| Crystal | Space group | Theory | Maximum aqueous decomposition free energy per manganese atom between 1.23 and 1.8 V at pH 0 [eV] |
|---|---|---|---|
| KMn$_2$O$_4$ | P-1 | derived from a Pourbaix diagram (r2SCAN+U, with tabulated energies of ions and oxides) | 1.78 |